First-principles data

formula; symmetry; system; theory; remark; result; expt.
CaCH2O3Cl; C2/m; +1% biaxial strain parallel to (001); DFT-r2SCAN; -; "E(ε) − E(0) 0.739 meV/atom; average in-plane stress (tensile positive) 1.371 GPa"; -
Nb2LaInO7; I-4m2; -; DFT-PBEsol; doubtful: the gap is so narrow that the bands may be inverted; harmonic mean of the directional hole effective masses 1.842 m₀; -
gamma-Si3N4; Fd-3m; -; DFT (LDA); -; calculated direct band gap 3.316 eV; band gap 4.8 eV (cubic spinel, powder, soft X-ray absorption and emission spectroscopy)
Ca2PbCl6; P-3m1; -; SevenNet-0 (machine-learned potential); -; min. optical phonon freq. at Γ (imag. as negative) 37.43 cm-1; -
MgS (magnesium sulphide); P6_3mc; (0001) in-plane biaxial strain of +3%, no out-of-plane cell relaxation; r²SCAN+D4; -; conduction-band effective mass 0.27 m₀; -
Mo5B6; Cmmm; -1.5% biaxial strain parallel to (001); DFT-PBEsol; -; atomic volume 9.6 Å³ per atom; -
GaIn2P3; P3m1; -; r²SCAN+D4; -; heat of formation -0.38 eV/atom; -
Pb2BaAs2O8; P1; -; SevenNet-l3i5 (machine-learned potential); -; atomic volume 16.3 Å³ per atom; -
SnHfSrEuO6; F-43m; -; DFT-PBE; -; atomic volume 14.0 Å³ per atom; -
NbTa2N3; P-62m; under +3% shear between [1-100] and [11-20]; PET-MAD-S 1.6 (machine-learned potential); -; "E(ε) − E(0) 4.852 meV/atom; stress in shear 4.468 GPa"; -
ZnMgCl4; P-4m2; +2% uniaxial deformation along [110]; DFT (LDA); -; atomic volume 22.0 Å³ per atom; -
Ni5Ge3; Cmmm; -; DFT-PBE; -; calculated Eg 0.00 eV; -
In4Ag; P-6m2; -; DFT-PBE; doubtful; density of electronic states g(E) within roughly 0.2 eV on either side of the Fermi level 0.341 states/eV per atom; -
SiSe2 (silicon(IV) selenide); Ibam; -0.75% biaxial strain parallel to (100); PBE+D3(BJ); -; atomic volume 26.7 Å³ per atom; unstrained SiSe2 (Ibam): volume 28.28 Å³/atom (diffraction)
WTiLi2F12; R-3m; +3% biaxial strain parallel to (0001); PET-MAD-S 1.6+D3(BJ) (machine-learned potential); -; "E(ε) − E(0) 4.661 meV/atom; average in-plane stress (tensile positive) 1.585 GPa"; -
ZrTiO4 (zirconium titanate); P-4m2; at 2 GPa; DFT-PBEsol; -; atomic volume 10.3 Å³ per atom; -
InAgTi2O6; I-42m; -; DFT-r2SCAN; -; atomic volume 11.1 Å³ per atom; -
β-divanadium hydride; C2/m; +1.5% biaxial strain parallel to (001); DFT-PBEsol; -; calculated Eg 0.00 eV; unstrained VH0.5 (alloy): band gap 0 eV (a metal, no gap)
Nb2TiWO8; Pm; +1% uniaxial deformation along [001]; PET-OMat-S (machine-learned potential); -; "E(ε) − E(0) 0.489 meV/atom; uniaxial stress (tension positive) 1.349 GPa"; -
Ga3AlO6; R3; +2.4% uniaxial strain along [1-100], other dimensions held; DFT-PBEsol; -; "E(ε) − E(0) 6.155 meV/atom; uniaxial stress (tension positive) 8.963 GPa"; -
AlGa3N4; Pm; -; DFT-PBE; -; harmonic mean of the directional hole effective masses 0.565 m₀; -
Si5GeP8; Pm; -; DFT-r2SCAN; doubtful: the gap is so narrow that the bands may be crossed or inverted; calculated direct band gap 0.270 eV; -
Hf2S3Se; P3m1; -; optB88-vdW; -; heat of formation -1.77 eV/atom; -
ZrTi3O8; P-4m2; +3% uniaxial strain along [001], other dimensions held; DFT-PBE; -; calculated direct band gap 2.231 eV; -